Computed values

Task: estimate the DFT-LDA result for Sc₂IrNi (space group #225) (remark: doubtful: it includes the strain energy of another functional's geometry).
Answer: ΔHf -0.82 eV per atom

Task: estimate the HSE result for MgAt2 (space group I-42d).
Answer: volume 48.2 Å3/atom

Q: What does GGA-PBEsol give for Ti2ZnN (space group P63/mmc)?
A: The D(E) averaged from about 0.4 eV below to about 0.4 eV above EF is 0.542 states/eV per atom.

Task: estimate the rev-vdW-DF2 result for SmBiO2Br2 (space group P4mm) (1 + 1 superlattice).
Answer: volumetric mass density 7.438 g/cm^3, mean nearest-neighbour distance 2.612 Å, a 3.950 Å, cell length c 7.888 Å, average bond length from Sm to its 4 closest atoms 2.337 Å and average bond length from Bi to its 4 closest atoms 2.316 Å

Q: What does mTASK give for Al₂SeSBrCl (space group #6) (1 + 1 superlattice)?
A: The optical absorption threshold at 10 per micron is 6.697 eV, the reflectivity R(λ = 589 nm) is 8.487 %, the refractive index n (λ = 589 nm) is 1.822, the extinction coefficient κ (λ = 589 nm) is 0.000, the refractive index n (λ = 193 nm) is 2.383 and the extinction coefficient κ (λ = 193 nm) is 0.092.

Task: estimate the rev-vdW-DF2 result for Ge₄SeSTe₂ (space group #6) (2 + 2 superlattice).
Answer: ΔHf -0.14 eV per atom

Task: estimate the MS2 result for NbVC₂ (space group #123) (1 + 1 superlattice).
Answer: D(E) averaged from about 0.4 eV below to about 0.4 eV above EF 0.496 states/eV per atom

Q: What does SOGGA give for NbS (space group #187)?
A: The ΔHf is -1.13 eV per atom.

Task: estimate the r²SCAN result for HgGeBiSb (space group I212121) (1 + 1 superlattice).
Answer: D(E) averaged from about 0.4 eV below to about 0.4 eV above EF 0.140 states/eV per atom

Task: estimate the EAM (force field) result for TaCu2Pd (space group Pmmn).
Answer: VRH shear modulus G 38.30 GPa, Young's modulus E in the Hill approximation 107.2 GPa, maximum phonon frequency at Γ (simulation cell) 240.4 1/cm, Poisson's ratio (Voigt–Reuss–Hill average) 0.399, polycrystalline longitudinal elastic wave velocity vl 4.267 km s⁻¹ and speed of sound (shear waves, polycrystal) 1.751 km s⁻¹

Q: What does SOGGA give for Pt₁₀InPb (space group #47) (remark: doubtful: it includes the strain energy of another functional's geometry)?
A: The ΔHf is -0.11 eV per atom.

Task: estimate the PET-OMAD-S+D3(BJ) (machine-learned potential) result for rhombohedral KNbO₃.
Answer: volume 12.6 Å3/atom
Experimentally, KNbO3 (P4mm) has a volume of 12.98 Å³/atom (diffraction).

Task: estimate the optB88-vdW result for VSe₂ (space group #160).
Answer: total magnetic moment per atom 0.25 Bohr magnetons per atom

Q: What does r²SCAN give for Ni₆MnBi (space group #166) (2 + 2 superlattice)?
A: The total magnetic moment per atom is 0.79 Bohr magnetons per atom.

Q: What does GGA-PBEsol give for KRbCu₂C₄ (space group #123) (1 + 1 superlattice)?
A: The ΔHf is 0.37 eV per atom.

Task: estimate the AM05 result for Rb2CuAuC4 (space group P4/mmm) (1 + 1 superlattice).
Answer: compression modulus 32 GPa